DFT results

Task: estimate the PET-OMAD-S (machine-learned potential) result for SnCdK₂Cl₆ (R3) (remark: without LO-TO splitting).
Answer: maximum zone-center phonon frequency (no LO-TO splitting) 248 cm-1

Task: estimate the MS-PBEl result for AgAuLa₂Mg₄ (Pm) (remark: doubtful: it includes the strain energy of another functional's geometry).
Answer: formation energy -0.4 eV atom⁻¹

Q: What does rSCAN give for ZrTa2Al4 (I4/mmm)?
A: The density of electronic states g(E) within roughly 0.2 eV on either side of the Fermi level is 0.296 states/eV per atom.

Task: estimate the DFT-PBEsol result for CdZnPbHgS₄ (Cm).
Answer: volume per atom 25 A^3/atom

Q: What does evGW@r2SCAN give for ordered Li₄Sn₀.₅Ge₀.₅O₄ (Amm2)?
A: The theoretical Eg^dir is 6.798 eV and the median optical transition energy is 13.61 eV.

Q: What does DFT-PBEsol give for ordered Al₀.₆₂₅Ga₀.₃₇₅Sb₀.₅As₀.₅ (Cm) (remark: without LO-TO splitting)?
A: The maximum zone-center phonon frequency (no LO-TO splitting) is 375 cm-1.

Task: estimate the HSE06+D3(BJ) result for Ti3STe5 (P3m1) (+2% biaxial strain in the (0001) plane).
Answer: theoretical band-gap energy 0.0 eV

Task: estimate the DFT-HSE06 result for K6AsBi (P-6m2).
Answer: volume per atom 42 A^3/atom

Task: estimate the DFT-PBEsol result for CoIr₂W (Amm2).
Answer: formation energy -0.3 eV atom⁻¹

Q: What does GW (G₀W₀@HSE06) give for PbSnMgTe3 (Imm2) (+3% biaxial strain in the (100) plane)?
A: The theoretical Eg^dir is 1.306 eV.

Experiment gives ZrSe2 (P-3m1) at ambient pressure a smallest direct gap of 1.61 eV.
Task: estimate the MS-PBEl result for 1T-ZrSe2 (P-3m1) (at 0.5 GPa).
Answer: theoretical Eg^dir 1.217 eV

Measurements on unstrained NaUO4 (R-3m) find a volume of 13.28 Å³/atom (diffraction).
Q: What does HSE12s give for NaUO4 (R-3m) (+3.6% biaxial strain in the (0001) plane)?
A: The volume per atom is 14 A^3/atom.

Q: What does HSEsol give for Ta2SnS4Se2 (P3m1)?
A: The theoretical band-gap energy is 0.0 eV.

Task: estimate the MS2 result for Bi₂LaO₄I (P4/mmm).
Answer: formation energy -2.0 eV atom⁻¹

Measurements on C10H8 (P21/c) find a band gap of 5.0 eV (lower end of the quoted range of measured gaps).
Q: What does DD-RSH-CAM give for naphthalene (C₁₀H₈)?
A: The theoretical band-gap energy is 5.4 eV.

Q: What does SevenNet-0 (machine-learned potential) give for Ru2CoNiSi4 (Cmmm) (+1.5% biaxial strain in the (010) plane, other dimensions held)?
A: The strain energy Es is 7.592 meV per atom and the mean in-plane stress σ∥ (positive = tensile) is 6.539 GPa.